{"compound": "RhSn", "space_group": "P213", "method": "the Boltzmann equation for a metal (r²SCAN, scaled by Ziman's formula, with PBEsol's spin-orbit correction)", "phonon-limited resistivity at 77 K by Ziman's formula in r2SCAN, with any correction for spin-orbit coupling [μΩ cm]": 8.86}
{"compound": "AgTe₂Tm", "space_group": "P3m1", "method": "r²SCAN+rVV10", "energy of formation [eV per atom]": -1.01}
{"compound": "Mg3BN3", "space_group": "P4/mmm", "method": "DFT (r2SCAN)", "density [g/cm³]": 2.80, "energy above competing phases [meV/atom]": 65, "cohesive energy [eV/atom]": 4.66, "experiment": "Mg3BN3 (hexagonal, Mg3BN3(I), low-pressure phase, P63/mmc): density = 2.39 g/cm³"}
{"compound": "AcO₃Ti", "space_group": "I4/mcm", "method": "r²SCAN, for the best-conducting or the mean polarisation", "energy of the lowest plasmon for the best-conducting or the mean polarisation [eV]": 1.70}
{"compound": "Ag₂GeS₄Sr", "space_group": "I4̄2m", "method": "DFT (r2SCAN)", "density [g/cm³]": 4.64, "energy above competing phases [meV/atom]": -19, "cohesive energy [eV/atom]": 3.78, "experiment": "density = 4.688 g/cm³ (tetragonal, calculated from X-ray cell)"}
{"compound": "Cs5Tl3Ni8Cr12O48", "space_group": "R3", "method": "r²SCAN+U", "free path beyond which half of the heat is carried at 300 K by the Boltzmann equation in r2SCAN+U [nm]": 26.1, "share of the heat-carrying phonons' scattering that is by four-phonon collisions at 300 K by the Boltzmann equation in r2SCAN+U [%]": 25.9}
{"compound": "CsF₁₄NO₂W₂", "space_group": "P1̄", "method": "r²SCAN+rVV10", "density [g/cm³]": 4.70, "energy above competing phases [meV/atom]": -10, "cohesive energy [eV/atom]": 4.53}
{"compound": "Ca6CBi2", "space_group": "P-3m1", "system": "(20-23) surface", "method": "DFT (r2SCAN)", "surface energy [J/m²]": 0.57}
{"compound": "AcNbO₆Zr", "space_group": "P2/m", "method": "PBE0", "net moment [μB per atom]": 0.00}
{"compound": "PdSeS", "space_group": "Cc", "method": "r²SCAN+rVV10", "energy of formation [eV per atom]": -0.31}
{"compound": "wurtzite aluminum antimonide", "space_group": "P6₃mc", "system": "carriers: electrons", "method": "PBEsol, with the gap widened to HSE06's", "electronic permittivity with the gap widened to HSE06's": 10.4, "static permittivity with the gap widened to HSE06's": 11.7}
{"compound": "BaNa₂O", "space_group": "P4/nmm", "method": "DFT (r2SCAN)", "phonon-limited resistivity at 300 K along the best direction [μΩ cm]": 5.74, "ratio of the highest to the lowest resistivity by direction": 545.74, "phonon-limited resistivity at 77 K by Ziman's formula in r2SCAN [μΩ cm]": 1.61, "rise of the phonon-limited resistivity with temperature at 300 K in r2SCAN [% per K]": 0.352, "Drude lifetime of the electrons at 300 K in r2SCAN [fs]": 40.3, "plasma energy in r2SCAN [eV]": 3.76}
{"compound": "In3GaS4", "space_group": "Pm", "method": "DFT (r2SCAN)", "volume [Å³ per atom]": 24.0}
{"compound": "Al₃Ni₂Tb", "space_group": "P6/mmm", "method": "DFT (r2SCAN)", "resistivity at 300 K [μΩ cm]": 15.0}
{"compound": "Si₃Ta₄W", "space_group": "I4/mcm", "method": "DFT (r2SCAN)", "energy of formation [eV per atom]": -0.58}
{"compound": "BaCr2P2", "space_group": "I4/mmm", "method": "DFT (r2SCAN)", "net moment [μB per atom]": 0.00}
{"compound": "NbTeS4", "space_group": "P-1", "method": "vdW-DF3-opt2", "density [g/cm³]": 4.16, "energy above competing phases [meV/atom]": 56, "states at Fermi level [per eV per atom]": 0.14}
{"compound": "MnTe₇Y₂", "space_group": "Cmcm", "method": "r²SCAN+rVV10, for the best-conducting or the mean polarisation", "energy of the lowest plasmon for the best-conducting or the mean polarisation [eV]": 2.21}
{"compound": "copper metaborate CuB₂O₄", "method": "HSE06, on the structure from r²SCAN+U, of the electrons alone, at long wavelengths", "refractive index": 1.774, "birefringence": 0.024, "experiment": "refractive index = 1.75 (at 589 nm), size of the birefringence = 0.0031 (at 800 nm, 293 K, static birefringence at the 1.55 eV probe energy)"}
{"compound": "O₄PtTi", "space_group": "Cmmm", "system": "(0 1 0) slab", "method": "DFT (r2SCAN)", "surface energy [J/m²]": 1.26}
{"compound": "Mg₂Si (magnesium silicide)", "space_group": "R3̄", "method": "DFT (r2SCAN)", "volume [Å³ per atom]": 24.2, "experiment": "Mg2Si (Fm-3m): volume = 21.22 Å³/atom (diffraction)"}
{"compound": "Al8Ti8Ta5Nb3O48", "space_group": "P1", "method": "DFT (r2SCAN)", "volume [Å³ per atom]": 10.3}
{"compound": "O₆RuTa₂", "space_group": "P4₂/mnm", "method": "DFT (r2SCAN)", "shear modulus [GPa]": 92, "Young's modulus [GPa]": 244}
{"compound": "LaYSbTe", "space_group": "R3m", "system": "spin-orbit: if heavy", "method": "Ziman's formula (on r²SCAN's electron-phonon coupling, with PBEsol's spin-orbit correction)", "rise of the phonon-limited resistivity with temperature at 300 K in r2SCAN, with any correction for spin-orbit coupling [% per K]": 0.349}
{"compound": "Ac2BiO2", "space_group": "Cmce", "system": "(112) surface", "method": "DFT (r2SCAN)", "surface energy [J/m²]": 0.76}
{"compound": "ScRh2In", "space_group": "Fm-3m", "system": "(210) surface", "method": "DFT (r2SCAN)", "surface energy [J/m²]": 1.90}
{"compound": "As₅Br₄Ga₅H₅I", "space_group": "Cm", "method": "hybrid DFT (HSE06)", "calculated band gap [eV]": 1.85}
{"compound": "LiAg2AsTeS3", "space_group": "Pmn21", "method": "hybrid DFT (HSE06)", "calculated band gap [eV]": 1.35}
{"compound": "Ag₃Au₃Nb₂Te₈", "space_group": "R3m", "method": "hybrid DFT (HSE06)", "calculated least direct gap [eV]": 1.80}
{"compound": "GaLa₂N₃", "space_group": "C2/c", "method": "DFT (r2SCAN)", "lattice thermal conductivity in its best direction at 300 K by the Boltzmann equation in r2SCAN [W/(m K)]": 2.81}
{"compound": "ordered Ga₀.₂Al₀.₈As", "space_group": "P3m1", "method": "r²SCAN+rVV10", "shear modulus [GPa]": 45, "Young's modulus [GPa]": 112}
{"compound": "CuGa₈Sc₂", "space_group": "P4/mmm", "method": "DFT (r2SCAN)", "energy of formation [eV per atom]": -0.38}